Computed values

crystal & space group & system & method & result & observed \\
\hline
Sr2AlAsO6 & Fm-3m & +2% uniaxial strain along [111] & HSE06 & computed band gap 3.09 eV & - \\
BaAg5 & P6/mmm & - & r²SCAN+SOC & V/N 22.7 Å³ per atom & volume 21.94 Å³/atom (diffraction) \\
Cs$_{4}$KNaAt$_{6}$ & C2/m, #12 & - & PBEsol & transverse sound velocity v$_{t}$ of the polycrystalline aggregate 0.950 km s⁻¹; Debye temperature from elastic wave velocities 84.47 K & - \\
In2PAs & R3m & - & PET-MAD-S 1.6 (machine-learned potential) & formation energy -0.37 eV atom⁻¹ & - \\